Simulation summary

Calculations on Li4MgGa (space group P6/mmm) with r²SCAN yield a volume of 17 Å³ per atom. With GGA-PBEsol, we obtain for NbVInC (space group No. 164) a volume of 14 Å³ per atom. Calculations on Ag4TeSe5 (space group I4/m) with r2SCAN+rVV10 yield a volume of 21 Å³ per atom. With r2SCAN+rVV10, we obtain for Nb$_2$Te$_9$ (space group No. 2) a volume of 33 Å³ per atom. Calculations on Nb$_6$PdPt (space group No. 200) with r²SCAN yield a volume of 17 Å³ per atom. Calculations on Cu3TaTe2S2 (space group Cmm2) with HSE yield a volume of 24 Å³ per atom. Calculations on Al8SbAs7 (space group F-43m) with HSE yield a volume of 24 Å³ per atom. Calculations on Zr4Rh7Si6 (space group Im-3m) with r²SCAN yield a volume of 15 Å³ per atom. Calculations on Sb$_3$AsS$_6$ (space group No. 26) with HSE06+D3 yield a volume of 22 Å³ per atom. Calculations on Nd5AsTe4 (space group R-3m) with r2SCAN+rVV10 yield a volume of 31 Å³ per atom. Calculations on BaCa$_2$RhO$_5$ (space group No. 71) with r²SCAN yield a volume of 14 Å³ per atom. With r²SCAN, we obtain for BaIn2O4 (space group P21/c) a volume of 15 Å³ per atom. As measured, it has a volume of 14.68 Å³/atom (diffraction). Calculations on RbCu$_5$Se$_3$ (space group No. 51) with r²SCAN yield a volume of 20 Å³ per atom. With r2SCAN+rVV10, we obtain for Rb$_3$Y(BO$_3$)$_2$ (space group No. 164) a volume of 16 Å³ per atom. Calculations on TiNbC$_2$ (space group No. 166) with r²SCAN yield a volume of 11 Å³ per atom. With HSE, we obtain for Suzuki-type Na$_6$CdCl$_8$ a volume of 24 Å³ per atom.